DFT results

DFT-LDA predicts that trigonal Ge1 Sn2 Te3 (P-3m1, no. 164) has a volume of 28.4 Å³ per atom.
EAM (force field) gives orthorhombic PtAu intermetallic (Imma, no. 74) an energy relative to the R-3m order of -18.11 meV/atom.
MACE-MPA-0 (machine-learned potential) gives AlW2 (Fmmm) a volume of 15.4 Å³ per atom.
PET-MAD-S 1.6+D3(BJ) (machine-learned potential) gives hexagonal Mo1 S2 Se2 W1 (P-6m2, no. 187) (+1.5% biaxial strain in the (0001) plane) a volume of 19.6 Å³ per atom.
GGA-PBE gives trigonal Mg1 S1 Se1 Zn1 (P3m1, no. 156) a volume of 23.9 Å³ per atom.
GGA-PBEsol predicts that rhombohedral ordered Mg0.25Cd0.75S (R3m, no. 160) (+2.4% uniaxial strain along [0001]) has an energy relative to the unstrained cell of 2.846 meV/atom and a uniaxial stress, positive in tension of 1.709 GPa.
GFN1-xTB (tight binding) gives trigonal ordered GaP0.5As0.5 (P3m1, no. 156) (+1.5% biaxial strain in the (0001) plane) an energy relative to the unstrained cell of 4.131 meV/atom and a mean in-plane stress, positive in tension of 1.871 GPa.
PBE+U gives monoclinic strontium manganese vanadium oxide SrMn2VO6 (C2/m, no. 12) a largest spin moment on one atom of 4.030 μB.
GGA-PBE gives PbSb2O6-type SrSb2O6 (P-31m, no. 162) (-1.5% biaxial strain in the (0001) plane) a volume of 14.8 Å³ per atom. Measurements on unstrained SrSb2O6 (P-31m) find a volume of 14.35 Å³/atom (294 K, diffraction).
GGA-PBEsol predicts that Sn3GeO8 (Pmmm) has a volume of 11.5 Å³ per atom.
GW (G0W0 from LDA) gives orthorhombic hafnium tin oxide HfSnO4 (Cmmm, no. 65) (+4.5% shear strain between [010] and [001]) a theoretical band gap of 4.23 eV.
SevenNet-0 (machine-learned potential) predicts that PdAgCu2 (P4/mmm) (+0.75% biaxial strain in the (001) plane) has a volume of 14.3 Å³ per atom.
GGA-PBEsol gives rhombohedral lithium indium oxide LiInO2 (R-3m, no. 166) (-1.5% uniaxial strain along [0001]) a theoretical band gap of 2.31 eV. In the lab, unstrained LiInO2 (tetragonal, I41/amd) shows a band gap of 4.0 eV (powder, UV-vis diffuse reflectance).
GGA-PBE predicts that rhombohedral lanthanum yttrium aluminum oxide LaYAl2O6 (R32, no. 155) (-0.8% uniaxial strain along [0001]) has an energy relative to the unstrained cell of 0.740 meV/atom and a uniaxial stress, positive in tension of -2.652 GPa.
GGA-PBEsol gives rhombohedral scandium zinc aluminum oxide ScZnAlO4 (R3m, no. 160) a lattice constant a of 3.214 Å, a lattice constant c of 25.23 Å, a density of 4.444 g/cm³, a mean distance to the nearest neighbour of 1.924 Å, a shortest distance from Al to its first shell of neighbours of 1.856 Å and a longest distance from Al to its first shell of neighbours of 1.887 Å.
rev-vdW-DF2 gives RuRh (P2/m) (+0.75% biaxial strain in the (010) plane) (remark: doubtful: it includes the strain energy of another functional's geometry) an energy relative to the unstrained cell of 6.851 meV/atom.
PBE+D3 gives orthorhombic copper gallium chloride CuGaCl4 (Cmmm, no. 65) (at 6 GPa) a volume of 18.9 Å³ per atom. In experiments on CuGaCl4 (P-42c) at ambient pressure, the volume is 24.90 Å³/atom (288 K, diffraction).
HSE06+D4 predicts that α-cristobalite SiO2 (P41212) has a theoretical band gap of 7.37 eV. Experimentally, SiO2 (amorphous) has a band gap of 8.9 eV (approximate).
PET-MAD-S 1.6 (machine-learned potential) gives CuAu-ordered InGaSb2 (P-4m2) a volume of 31.9 Å³ per atom.
r2SCAN meta-GGA gives hexagonal platinum silicide Pt2Si3 (P6_3/mmc, no. 194) a theoretical band gap of 0.00 eV.
rigid-ion Morse (force field) gives antifluorite Li2O (-0.8% biaxial strain in the (111) plane) a volume of 8.2 Å³ per atom. Measurements on unstrained Li2O (Fm-3m) find a volume of 8.22 Å³/atom (diffraction).
GGA-PBEsol gives rhombohedral indium gallium aluminum oxide InGa2AlO6 (R3, no. 146) a lattice constant a of 5.078 Å, a lattice constant c of 13.64 Å, a density of 6.169 g/cm³, a mean distance to the nearest neighbour of 1.937 Å, a shortest distance from O to its first shell of neighbours of 1.915 Å and a longest distance from O to its first shell of neighbours of 2.263 Å.
GGA-PBE predicts that rhombohedral silver bismuth oxide AgBiO2 (R-3m, no. 166) (+1% biaxial strain in the (0001) plane) has a volume of 19.2 Å³ per atom.
DFT-LDA predicts that In2GaAlO6 (R3) (remark: doubtful: it includes the strain energy of another functional's geometry) has a formation energy of -2.44 eV per atom.
GGA-PBE predicts that zincblende AlN has a mean electronic relative permittivity of 4.619, a long-wavelength refractive index (mean over directions) of 2.149 and a birefringence (extraordinary less ordinary index) of 0.000. As measured, AlN (F-43m) has an electronic permittivity of 4.2 (zinc blende). As measured, AlN (P63mc) has a refractive index of 2.2.
GGA-PBEsol predicts that orthorhombic niobium tungsten molybdenum silicide NbWMoSi6 (Fmm2, no. 42) (-0.8% biaxial strain in the (001) plane) has a longest distance from Si to its first shell of neighbours of 2.650 Å and a strain normal to the (001) plane of 0.257 %.
optB88-vdW predicts that Cu2H2OS (Pm) (+0.8% biaxial strain in the (001) plane) (remark: doubtful: it relaxed to a cell whose proportions differ from the given one's by over 8%) has an energy relative to the unstrained cell of 0.215 meV/atom and a mean in-plane stress, positive in tension of 0.395 GPa.
vdW-DF-cx gives monoclinic Ge6 Si5 Sn1 (Cm, no. 8) a theoretical band gap of 0.27 eV.
GGA-PBEsol predicts that monoclinic scandium copper indium oxide ScCu2InO4 (C2/m, no. 12) (-1.5% biaxial strain in the (010) plane) has a volume of 13.0 Å³ per atom.
GGA-PBEsol predicts that monoclinic Cd1 Mn1 S2 Sb2 (Pm, no. 6) (remark: doubtful) has a volume of 21.6 Å³ per atom.
HSE06@PBE gives monoclinic barium beryllium sulfide BaBeS4 (P2_1/c, no. 14) a theoretical smallest direct gap of 1.794 eV.
SevenNet-l3i5 (machine-learned potential) predicts that Al2GaAs3 (P3m1) has a volume of 23.7 Å³ per atom.